Simulation summary

1. W2Re, (001) slab, roughly 13 Å in thickness, a {110} face of the cubic parent, outermost tungsten substituted with niobium: DFT-LDA mean distance to the closest neighbouring atom 2.668 Å, height difference Δz between the highest and lowest atoms 10.91 Å, nearest-neighbor distance between a substituted site and the rest of the film 2.664 Å
2. ordered NiGe0.5Si0.5 in Pmm2: DFT-LDA (remark: doubtful: it includes the strain energy of another functional's geometry) formation energy -0.30 eV per atom
3. HfSn2S6, two-dimensional crystal: DFT (PBE) CBM effective mass 0.34 m_0
4. AlBN2 in R3m, V_N× center (next to 1 Al and 3 B), cell size N_atoms = 28: DFT (PBE) (remark: doubtful: the moment doesn't fit the electron count, so bands are partly filled on this k-mesh) calculated widest gap in the density of states around EF 0.965 eV, calculated gap between the highest occupied and lowest unoccupied levels 0.000 eV
5. AgSe in F-43m, V_Se× center, cell size N_atoms = 32: PBE+D4 N(E) within ~0.4 eV of EF 0.770 states/eV per atom
6. stishovite (SiO2) in P42/mnm, (100) surface, 8.4 Å film: DFT (PBEsol) valence band maximum below the vacuum level 8.65 eV; vs experiment: SiO2 (amorphous): ionisation energy = 9.4 eV
7. YSc2N3 in Immm: DFT (PBE) lattice constant a 3.280 Å, b 4.673 Å, c 9.865 Å, mass density 4.851 g/cm³, mean distance to the closest neighbouring atom 2.276 Å, shortest nearest-neighbor distance 2.246 Å
8. CoAl(10-10) in R-3m, 4.7 Å slab: DFT (PBEsol) N(E) within ~0.2 eV of EF 0.751 states/eV per atom, spin polarization P close to the Fermi level -27.19 %, maximum local spin moment 1.384 Bohr magnetons
9. In2Ga2SbP3 in Cmm2: DFT-LDA mean Ga–neighbor distance (4 nearest neighbors) 2.436 Å
10. HfSiO4(100) in P-421m, 6.7 Å slab: WC (remark: doubtful: it includes the strain energy of another functional's geometry) γ_surf 0.80 J/m²
11. CoPt2Ni in Cmmm: DFT (PBEsol) lattice constant a 5.345 Å, b 14.46 Å, c 2.672 Å
12. Ba2SrHf2TiO9 in Cmmm: PBEsol+U (remark: doubtful: the cell and its end members may not have kept one structure) mixing energy relative to Ba2SrTi3O9 and Ba2SrHf3O9 in the Cmmm structure 3.289 meV per atom
13. Ga5P4As in R3m: DFT (PBE) calculated minimum direct band gap 1.101 eV; vs experiment: GaP0.8As0.2 (alloy, F-43m): smallest direct gap = 2.44 eV (polycrystal, 1e+17 carriers per cm³, 300 K, electroreflectance)
14. WPb2 in P6222: DFT (PBE) lattice constant a 5.577 Å, c 7.621 Å, mass density 14.52 g/cm³, mean distance to the closest neighbouring atom 2.994 Å, shortest nearest-neighbor distance 2.994 Å
15. ordered HfSi0.75Ge0.25O4 in P-43m: MACE-MPA-0+D3(BJ) (machine-learned potential) formation energy -3.00 eV per atom
16. Si4GeC3 in P-43m: LDA (VWN) (remark: doubtful) N(E) within ~0.4 eV of EF 0.097 states/eV per atom
17. YSc4N5(001) in I4/m, 9.2 Å slab: DFT (PBE) calculated minimum direct band gap 0.168 eV
18. HgMnO3 in Pm-3m, V_Mn× center, cell size N_atoms = 40: DFT (PBE) (remark: doubtful) N(E) within ~0.4 eV of EF 0.548 states/eV per atom, spin polarization P close to the Fermi level 60.49 %
19. zinc-blende GaSb in F-43m: PBE+D4 (remark: doubtful: the k-mesh, or the interpolation on it, may be too coarse) compression modulus 45 GPa; vs experiment: bulk modulus = 57 GPa
20. Al3AsSb2(11-20) in P3m1, 8.5 Å slab: DFT (PBEsol) mean distance to the closest neighbouring atom 2.553 Å, vertical distance between the film's topmost and bottommost nuclei 7.205 Å, shortest nearest-neighbor distance 2.432 Å
21. Li3In in Fm-3m: PBE+D3(BJ) N(E) within ~0.4 eV of EF 0.400 states/eV per atom
22. Zr5Al2C3 in C2/m, W substituting for Zr (site 3 of 3), 1 in 15: DFT (PBEsol) N(E) within ~0.4 eV of EF 0.342 states/eV per atom
23. ordered AlAs0.6Sb0.4 in R3m: MACE-MPA-0 (machine-learned potential) modulus of rigidity (Hill average) 28.48 GPa, Young's modulus (Voigt–Reuss–Hill average) 74.44 GPa, elastic stiffness constant C11 106.9 GPa, elastic stiffness constant C12 42.91 GPa, elastic stiffness constant C13 39.97 GPa, elastic stiffness constant C33 119.2 GPa
24. willemite-II Si3N4, Al_Si center, 1/12 substitution: DFT-LDA calculated widest gap in the density of states around EF 3.845 eV, calculated gap between the highest occupied and lowest unoccupied levels 0.000 eV; vs experiment: undoped Si3N4 (amorphous): band gap = 5.0 eV (298 K)